Simulation summary

YSc4Al2N7 (I4mm), (100) plane strained biaxially by -2.4% / SevenNet-l3i5 (machine-learned potential) / mean atomic volume: 11.0 Å3/atom
MnFe2 (P-3m1), (10-10) plane strained biaxially by +1.5% / PBE / mean atomic volume: 11.5 Å3/atom
Sn2CTe6 (C222), at p = 1 GPa / PBEsol+D3(BJ) (remark: doubtful: it relaxed to a cell whose proportions differ from the given one's by over 8%) / mean atomic volume: 39.0 Å3/atom
Na2HgCl3 (P-3m1) / PBEsol / mean atomic volume: 23.5 Å3/atom
Cd2AsBr (R3m) / r2SCAN+D3(BJ) / mean atomic volume: 30.5 Å3/atom
cubic silver oxide, (001) plane strained biaxially by +0.8% / PBEsol / mean atomic volume: 17.3 Å3/atom [experiment: unstrained Ag2O (Pn-3m): volume = 17.98 Å³/atom (diffraction)]
ordered GaTe0.25Se0.5S0.25 (P3m1), P3m1 ordered phase, 25% dissimilar pairs / PBEsol+D3(BJ) / mean atomic volume: 23.6 Å3/atom
ordered WSe1.75Te0.25 (Pm), (001) plane strained biaxially by +1.6% / r2SCAN+D3(BJ) / mean atomic volume: 21.7 Å3/atom
manganese (I4/mmm) / PBE / mean atomic volume: 11.5 Å3/atom [experiment: Mn (I-43m): volume = 12.21 Å³/atom (298 K, diffraction)]
Ba3Ti2SnO9 (Amm2), +2.4% [001] uniaxial strain / rigid-ion Morse (force field) (remark: doubtful) / mean atomic volume: 13.4 Å3/atom
Li6Hf2O7 (C2/c) / PET-OMat-S (machine-learned potential) / mean atomic volume: 10.4 Å3/atom
ReNi4 (I4/m) / SevenNet-0 (machine-learned potential) / mean atomic volume: 11.6 Å3/atom
ZrSi2N4 (Pm) / PBEsol / mean atomic volume: 12.3 Å3/atom
Fe2AlO4 spinel (Fd-3m) / CHGNet 0.3.0 (machine-learned potential) / mean atomic volume: 10.5 Å3/atom
lithium chloride (P63mc) / PBE+D3 / mean atomic volume: 20.1 Å3/atom [experiment: LiCl (Fm-3m): volume = 17.00 Å³/atom (diffraction)]
ordered AlP0.25As0.75 (Pc) / PBE / mean atomic volume: 22.9 Å3/atom
HgBr (Fm-3m) / r2SCAN+D3(BJ) (remark: doubtful) / mean atomic volume: 28.7 Å3/atom [experiment: HgBr (I4/mmm): volume = 30.00 Å³/atom (diffraction)]
ThNi2 (Fd-3m) / LDA / mean atomic volume: 15.3 Å3/atom [experiment: ThNi2 (P6/mmm): volume = 17.34 Å³/atom (diffraction)]
NbWMo2Se8 (Pmm2), (010) plane strained biaxially by +3% / GFN1-xTB (tight binding) / mean atomic volume: 19.9 Å3/atom
wurtzite aluminum antimonide (P63mc) / PET-OMat-S+D3(BJ) (machine-learned potential) / mean atomic volume: 29.2 Å3/atom [experiment: AlSb (F-43m): volume = 28.86 Å³/atom (diffraction)]
rutile manganese(II) fluoride (P42/mnm) / PW91 (remark: not the ground state) / mean atomic volume: 13.3 Å3/atom [experiment: volume = 13.11 Å³/atom (diffraction)]
wurtzite aluminum phosphide (P63mc) / LAK / mean atomic volume: 20.8 Å3/atom
MgAl2HfO6 (R32) / PBEsol / mean atomic volume: 9.3 Å3/atom
Li4Ag2ZnSn (R3m) / MACE-MPA-0 (machine-learned potential) / mean atomic volume: 16.9 Å3/atom